First-principles data

r2SCAN gives Li<sub>2</sub>TiWO<sub>6</sub> (Pc) (remark: without LO-TO splitting) a highest Γ-point phonon frequency of 953 cm⁻¹.

r2SCAN+rVV10 gives NaSnAs (P6<sub>3</sub>mc) (remark: without LO-TO splitting) a highest Γ-point phonon frequency of 228 cm⁻¹.

r2SCAN+rVV10 gives Na<sub>4</sub>Si<sub>5</sub>O<sub>12</sub> (Ima2) (remark: without LO-TO splitting) a highest Γ-point phonon frequency of 1250 cm⁻¹.

Experimentally, LiI (Fm-3m) has a highest zone-centre phonon of 144 cm⁻¹ (film, far-infrared transmission). r2SCAN+rVV10 predicts that hexagonal lithium iodide (remark: without LO-TO splitting) has a highest Γ-point phonon frequency of 313 cm⁻¹.

r2SCAN predicts that MgBe<sub>4</sub>S<sub>5</sub> (C2) (remark: without LO-TO splitting) has a highest Γ-point phonon frequency of 631 cm⁻¹.

r2SCAN gives Nd<sub>2</sub>Ti<sub>2</sub>O<sub>5</sub>Se<sub>2</sub> (Cmmm) (remark: without LO-TO splitting) a highest Γ-point phonon frequency of 922 cm⁻¹.

r2SCAN predicts that VReO<sub>6</sub> (R3) (remark: without LO-TO splitting) has a highest Γ-point phonon frequency of 1027 cm⁻¹.

r2SCAN+D4 predicts that ZrO(SO<sub>4</sub>) (zirconyl sulfate) (Cmc2<sub>1</sub>) (remark: without LO-TO splitting) has a highest Γ-point phonon frequency of 1205 cm⁻¹.

r2SCAN predicts that AgCa<sub>2</sub>YS<sub>4</sub> (P2/m) (remark: without LO-TO splitting) has a highest Γ-point phonon frequency of 296 cm⁻¹.

r2SCAN gives Sr2PtTiO6 (I4/m) (remark: without LO-TO splitting) a highest Γ-point phonon frequency of 806 cm⁻¹.

r2SCAN predicts that BaMg<sub>3</sub>S<sub>4</sub> (Pm) (remark: without LO-TO splitting) has a highest Γ-point phonon frequency of 396 cm⁻¹.

r2SCAN predicts that BiTiSbO<sub>6</sub> (P312) (remark: without LO-TO splitting) has a highest Γ-point phonon frequency of 666 cm⁻¹.

r2SCAN+D4 gives AlNb(CN<sub>2</sub>)<sub>4</sub> (P2/c) (remark: without LO-TO splitting) a highest Γ-point phonon frequency of 2303 cm⁻¹.

r2SCAN predicts that Hf<sub>3</sub>F<sub>11</sub> (C2) (remark: without LO-TO splitting) has a highest Γ-point phonon frequency of 680 cm⁻¹.

r2SCAN+rVV10 gives PbLa<sub>2</sub>S<sub>4</sub> (P222<sub>1</sub>) (remark: without LO-TO splitting) a highest Γ-point phonon frequency of 279 cm⁻¹.

r2SCAN+rVV10 gives K<sub>3</sub>CuI<sub>4</sub> (I-43m) (remark: without LO-TO splitting) a highest Γ-point phonon frequency of 137 cm⁻¹.

r2SCAN predicts that TiSnO4 (Cmm2) (remark: without LO-TO splitting) has a highest Γ-point phonon frequency of 792 cm⁻¹.

When NaCl (Fm-3m) is measured, the highest zone-centre phonon is 164 cm⁻¹ (film, far-infrared transmission). r2SCAN+rVV10 predicts that rock-salt NaCl (Fm-3m) (remark: without LO-TO splitting) has a highest Γ-point phonon frequency of 184 cm⁻¹.

Measurements on HfS2 (1T, P-3m1) find a highest zone-centre phonon of 340.2 cm⁻¹ (300 K, Raman scattering). r2SCAN+rVV10 gives HfS<sub>2</sub> (hafnium disulfide) (Pa-3) (remark: without LO-TO splitting) a highest Γ-point phonon frequency of 360 cm⁻¹.

r2SCAN predicts that MgIn<sub>2</sub>Se<sub>4</sub> (magnesium indium selenide) (P2<sub>1</sub>/m) (remark: without LO-TO splitting) has a highest Γ-point phonon frequency of 302 cm⁻¹.

r2SCAN+rVV10 gives LiPbInSe<sub>3</sub> (Cmcm) (remark: without LO-TO splitting) a highest Γ-point phonon frequency of 378 cm⁻¹.

r2SCAN gives MgUB2O7 (Pbcm) (remark: without LO-TO splitting) a highest Γ-point phonon frequency of 1518 cm⁻¹.

r2SCAN gives phenakite (beryllium silicate) (remark: without LO-TO splitting) a highest Γ-point phonon frequency of 1031 cm⁻¹.

r2SCAN predicts that Pb(SCN)Cl (Pnma) (remark: without LO-TO splitting) has a highest Γ-point phonon frequency of 2119 cm⁻¹.